ordered Hf0.5Zr0.5Mo2 [F-43m] was studied in r2SCAN meta-GGA, where its intrinsic resistivity at 300 K equals 12.7 μΩ-cm.
intermetallic LaAuGa2 [R-3m] (+3% biaxial strain in the (0001) plane, other dimensions held) was studied in r2SCAN meta-GGA, where its mean nearest-neighbour distance equals 2.835 angstrom, its smallest first-neighbour distance of gallium equals 2.705 angstrom and its longest Ga–X distance (X = first-shell neighbor) equals 3.484 angstrom.
Within r2SCAN meta-GGA, the barium gallium silicide Ba2Ga3Si [P6/mmm] (-3% biaxial strain in the (11-20) plane) is found to have a lowest ω_opt(Γ) (< 0 if imaginary) of 63.76 1/cm.
Within HSE06+D3(BJ), ordered Ta0.75Nb0.25Se2 [R-3m] is found to have a calculated band gap of 0.00 eV.
Within DFT (PBEsol), YPbO2Cl [I4mm] is found to have an elastic stiffness coefficient c33 of 28.34 GPa, an elastic stiffness coefficient c44 of 4.73 GPa and a polycrystalline Poisson's ratio ν (Hill average) of 0.313.
anti-NiAs-type niobium(III) nitride (+1.6% uniaxial strain along [0001]) was studied in DFT (PBEsol), where its lowest ω_opt(Γ) (< 0 if imaginary) equals 178.6 1/cm, its ρph(300 K) in the ab plane equals 17.93 μΩ-cm, its phonon-limited resistivity along the c axis at 300 K equals 14.31 μΩ-cm, its electron-phonon interaction constant lambda equals 0.180 and its electron mean free path (EMFP) at 300 K equals 15.19 nm. Measurements on unstrained NbN (Fm-3m) find an electron–phonon coupling constant of 0.906 (by McMillan's formula). Measurements on unstrained NbN (phase not stated) find a resistivity of 58 μΩ cm. Measurements on unstrained NbN (δ, cubic, B1 (rock-salt), Fm-3m) find a resistivity of 60 μΩ cm.
Ba2ZnCd [P4/mmm] was studied in HSE06 hybrid DFT, where its mean atomic volume equals 37.2 A^3/atom.
Within DFT (PBEsol), the copper niobium oxide CuNbO3 [C2/m] (-1.5% biaxial strain in the (100) plane) is found to have a mean atomic volume of 13.5 A^3/atom. Experiment gives unstrained CuNbO3 (C2/m) a volume of 13.54 Å³/atom (diffraction).
intermetallic CaRu2Ga3 [P6/mmm] was studied in optB88-vdW, where its density of electronic states g(E) within roughly 0.2 eV on either side of the Fermi level equals 0.869 states/eV per atom.
the magnesium lithium vanadium oxide MgLiVO4 [Cmcm] (at 5 GPa) was studied in PBE0-1/3, where its calculated band gap equals 6.61 eV. In experiments on MgLiVO4 (Cmcm) at ambient pressure, the band gap is 3.43 eV (powder, UV-Vis diffuse reflectance).
ordered Si0.5Sn0.25Ge0.25 [Cc] (+2% uniaxial strain along [001], other dimensions held) was studied in DFT (PBEsol) (remark: without LO-TO splitting), where its highest phonon wavenumber at q = 0 (without LO–TO splitting) equals 461 1/cm.
Mn5SbTe2 [I4/mmm] was studied in rVV10, where its lowest ω_opt(Γ) (< 0 if imaginary) equals 70.07 1/cm.
Within HSE06 hybrid DFT, CoSb3 [Im-3] (at 1 GPa) is found to have a calculated direct gap Eg,dir of 0.826 eV. Experimentally, CoSb3 (Im-3) has a band gap of 0.04 eV (from Shubnikov-de Haas data, p-type).
Within r²SCAN+rVV10, the cadmium lead oxide CdPbO3 [R-3] (on the lattice of CdSnO3) is found to have a calculated band gap of 0.55 eV.
intermetallic MnCoIrSn [Pmmm] was studied in PBEsol+SOC, where its net magnetization equals 1.14 μB per atom.
the barium strontium zinc fluoride BaSrZnF6 [Imm2] was studied in G0W0+BSE, where its lowest direct exciton binding energy equals 1.611 eV, its optical gap (lowest bright exciton) equals 7.035 eV and its refractive index at λ = 589 nm from the Bethe–Salpeter equation equals 1.554.